Within PET-OMat-S (machine-learned potential), In₂GaAl₂N₅ in R3m is found to have a formation energy of -0.57 eV/atom.
Hf₂ZrS₆ in P3̄m1 (uniaxially strained by +0.75% along [11̄00]) was studied in r2SCAN+D3(BJ), where its energy relative to the unstrained cell equals 0.554 meV/atom and its uniaxial stress, positive in tension equals 1.054 GPa.
When AgCl (Fm-3m) is measured, the volume is 21.33 Å³/atom (diffraction). rock-salt AgCl in Fm3̄m was studied in PET-OMat-S (machine-learned potential), where its volume equals 22.0 Å³/atom.
Within DFT (PBEsol), HfTlAlP2 in P-4m2 (remark: without LO-TO splitting) is found to have a highest zone-center phonon frequency of 328 cm-1.
Cs2AuPCl6 in P4/mmm was studied in PET-OMAD-S (machine-learned potential), where its volume equals 26.5 Å³/atom.
When YAlO3 (P63/mmc) is measured, the volume is 12.34 Å³/atom (diffraction). orthorhombic YAlO₃ was studied in DFT (PBE), where its volume equals 10.5 Å³/atom.
Experimentally, BaAg2S2 (P-3m1) has a volume of 23.97 Å³/atom (diffraction). Within MACE-MPA-0 (machine-learned potential), BaAg2S2 in P-3m1 is found to have a volume of 24.8 Å³/atom.
Within DFT (PBE), ZrTaSi₂ in P4/mmm is found to have a density of states within about 0.2 eV of the Fermi level of 0.534 states/eV per atom and a mean Fermi velocity of 4.490 10⁵ m/s.
Y₂Sc₃InN₆ in Cm was studied in DFT (PBEsol) (remark: doubtful: it includes the strain energy of another functional's geometry), where its formation energy equals -1.65 eV/atom.
Within WC, ScTaO4 in Cmmm (remark: without LO-TO splitting) is found to have a highest zone-center phonon frequency of 818 cm-1.
Within PBE+D3(BJ), CdI2-type MgI2 in P-3m1 (+3.38% shear strain between [1-100] and [11-20]) (remark: without LO-TO splitting) is found to have a highest zone-center phonon frequency of 268 cm-1.
YSc₃InN₅ in Imm2 was studied in DFT (PBEsol), where its volume equals 12.1 Å³/atom.
Within PET-OMAD-S (machine-learned potential), W₂MoSi₆ in C222 (-3% (010) biaxial strain, out-of-plane dimension fixed) is found to have an energy relative to the unstrained cell of 42.72 meV/atom and a mean in-plane stress, positive in tension of -18.60 GPa.
Within rev-vdW-DF2, FePS₃ in C2/m (+2.4% (001) biaxial strain, out-of-plane dimension fixed) (remark: not the ground state) is found to have a mean distance to the nearest neighbour of 2.136 Å, a shortest distance from S to its first shell of neighbours of 2.048 Å and a longest distance from S to its first shell of neighbours of 2.082 Å.
Within PET-OMat-S (machine-learned potential), HgP₂ in P4₃2₁2 is found to have a lowest optical phonon at the zone centre (negative if imaginary) of 29.11 cm⁻¹.
In experiments on unstrained SiO2 (C2221), the volume is 15.08 Å³/atom (diffraction). SiO₂ in C222₁ (+2% (001) biaxial strain) was studied in CHGNet 0.3.0 (machine-learned potential), where its volume equals 16.6 Å³/atom.
GaB5N4P2 in Amm2 was studied in DFT-LDA, where its calculated smallest direct gap equals 0.894 eV.
ordered Ga₀.₇₅Al₀.₂₅N in P3m1 (+1% (101̄0) biaxial strain, out-of-plane dimension fixed) was studied in BLYP+D3 (remark: doubtful: it includes the strain energy of another functional's geometry), where its energy relative to the unstrained cell equals -6.659 meV/atom.
Fe3AlB in Pm-3m was studied in DFT (PBE), where its volume equals 11.1 Å³/atom.
In experiments on unstrained Si (Fd-3m), the smallest direct gap is 3.5 eV (single crystal, approximate). lonsdaleite Si (+3% (0001) biaxial strain) was studied in HSE06 hybrid DFT, where its calculated smallest direct gap equals 1.167 eV.
Within DFT (PBEsol), Ta₃NbN₄O₄ in Cm (+2% (001) biaxial strain) is found to have a hole mass (harmonic mean over directions) of 1.862 m_e, an energy relative to the unstrained cell of 14.97 meV/atom and a mean in-plane stress, positive in tension of 8.955 GPa.
Measurements on Lu2O3 (Ia-3) find a static permittivity of 12.5 (polycrystal, 298 K). Within DFT (PBEsol), hexagonal Lu₂O₃ is found to have a static dielectric constant of 20.1.
Within PBEsol+U, BaSrMnWO6 in F-43m (at 4 GPa) is found to have a largest spin moment on one atom of 4.279 μB.
Within optB88-vdW, Ti₂Ta in P3m1 is found to have a volume of 17.3 Å³/atom.
Cs4InVP4 in I222 was studied in DFT (PBE) (remark: doubtful: the gap is so narrow that the bands may be inverted), where its mean electron effective mass equals 2.14 m_e.
HfZr4N5 in R-3m (-2% biaxial strain in the (0001) plane) was studied in DFT (PBE), where its volume equals 11.8 Å³/atom.
GeSiS₂Se₂ in C2 was studied in PW91 (remark: doubtful: it includes the strain energy of another functional's geometry), where its formation energy equals -0.38 eV/atom.
A sheet of Nb₂Mo₂S₅Se₃ (ε_biax = +1% in plane) was studied in r2SCAN+rVV10, where its density of states within about 0.2 eV of the Fermi level equals 0.491 states/eV per atom.
Within r2SCAN meta-GGA, Hg₂Ge in I4₁/amd is found to have a density of states within about 0.2 eV of the Fermi level of 0.429 states/eV per atom.
Zr₂Ti₄NbN₇ in R3̄m (+1% (0001) biaxial strain) was studied in WC, where its density of states within about 0.4 eV of the Fermi level equals 0.410 states/eV per atom.
Within DFT (PBEsol), Na₂KAlF₆ in Fm3̄m is found to have a formation energy of -2.97 eV/atom.
Within PET-MAD-S 1.6 (machine-learned potential), Ni2Ge in Pnma (+1% biaxial strain in the (100) plane) is found to have a volume of 11.6 Å³/atom.